Simulation summary

Formula & Space group & Case & Functional & Remark & Result & experimental value \\
\hline
TiSn$_{2}$C$_{3}$ & P3m1 & - & GGA-PBEsol & - & E$_{form}$ 1.07 eV atom⁻¹ & - \\
Ga$_{2}$B$_{2}$N$_{3}$As & Pmm2 & at 3 GPa & r²SCAN+rVV10 & - & calculated direct band gap 0.893 eV & - \\
Ta2CN & P3m1 & -3% biaxial strain in the (0001) plane & optB86b-vdW & - & near-Fermi-level density of states (DOS, window half-width ≈ 0.2 eV) 0.534 states/eV per atom; mean magnitude of the group velocity on the Fermi surface 3.830 10⁵ m/s & - \\
AlBiO$_{4}$ & P3$_{2}$21 & - & PBE+D3(BJ) & - & electron effective mass m* 0.65 m_e & - \\
Ca$_{3}$SrNb$_{2}$O$_{9}$ & P$\bar{3}$m1 & - & BLYP & - & calculated energy gap 3.04 eV & - \\
Co$_{2}$NiCu$_{2}$ & Imm2 & - & MACE-MPA-0 (machine-learned potential) & - & Hill shear modulus 81.59 GPa; modulus of elasticity (Hill average) 211.7 GPa & - \\
cubic SrTiO$_{3}$ & Pm$\bar{3}$m & - & GGA-PBE & - & volume per atom 12.2 Å3/atom & volume 11.91 Å³/atom (diffraction) \\
NbSiC$_{2}$ & P6$_{3}$mc & at 20 GPa & GGA-PBEsol & - & near-Fermi-level density of states (DOS, window half-width ≈ 0.2 eV) 0.401 states/eV per atom & - \\
Sc$_{2}$Ge$_{2}$Te$_{5}$ & P$\bar{3}$m1 & - & rev-vdW-DF2 & - & calculated direct band gap 0.780 eV & - \\
Ba$_{2}$MnVO$_{6}$ & P4/mmm & - & GGA-PBEsol & - & E$_{form}$ -2.56 eV atom⁻¹ & - \\
AlAs & - & - & GFN1-xTB (tight binding) & without LO-TO splitting & ω$_{max}$(Γ) 338 cm-1 & highest zone-centre phonon 363 cm⁻¹ (zinc blende, Raman) \\
NiMo$_{2}$ & Fm$\bar{3}$m & - & GGA-PBEsol & - & volume per atom 15.3 Å3/atom & - \\
Bi4PO4Cl & C2/m & - & MACE-MPA-0 (machine-learned potential) & - & bulk modulus 44 GPa & - \\
Ti$_{3}$CrN$_{4}$ & Pm$\bar{3}$m & - & r2SCAN meta-GGA & - & net spin moment 0.32 μ_B/atom & - \\
Hf$_{3}$SnO$_{8}$ & P$\bar{4}$m2 & - & HSE06@PBE & - & calculated direct band gap 4.276 eV & - \\
stannite-type Cu₂CoSiS₄ & - & (001) biaxial strain, ε = +1.6% & r2SCAN meta-GGA & - & largest on-site spin moment 2.369 μB; energy relative to the unstrained structure 2.890 meV per atom; average in-plane stress (tensile positive) 1.771 GPa & - \\
RhPd & P4/mmm & - & MACE-MPA-0 (machine-learned potential) & - & volume per atom 14.7 Å3/atom & - \\
Nb$_{2}$O$_{5}$ & Pmmn & - & GGA-PBEsol & doubtful: it includes the strain energy of another functional's geometry & structural energy difference relative to the I4/mmm form -131.1 meV per atom & - \\
TiSSe & - & 2D sheet, on the lattice of SnSSe & WC & - & E$_{vac}$ − E$_{CBM}$ 5.51 eV & - \\
Ta3NbC4 & Pmmm & - & PET-OMAD-S (machine-learned potential) & - & bulk modulus 299 GPa & - \\
Li$_{4}$NiF$_{7}$ & Pmn2$_{1}$ & - & PBE+U & - & a-axis length 5.890 angstrom; length of lattice vector b 5.872 angstrom; lattice parameter c 8.312 angstrom & - \\
CaFeF$_{5}$ & P2$_{1}$/c & - & PBE+U & - & E$_{form}$ -3.36 eV atom⁻¹ & - \\
ordered WS$_{0.75}$Se$_{1.25}$ & Cm & - & PBE+D3(BJ) & - & a-axis length 25.74 angstrom; length of lattice vector b 3.233 angstrom; lattice parameter c 5.592 angstrom; ρ$_{calc}$ 8.951 g/cc; average nearest-neighbor distance ⟨d$_{NN}$⟩ 2.459 angstrom; β angle of the conventional unit cell 102.2 ° & - \\
AlN & F-43m & -2% uniaxial strain along [001] & r2SCAN meta-GGA & without LO-TO splitting & ω$_{max}$(Γ) 673 cm-1 & AlN (F-43m): highest zone-centre phonon 646 cm⁻¹ (film, infrared spectroscopic ellipsometry) \\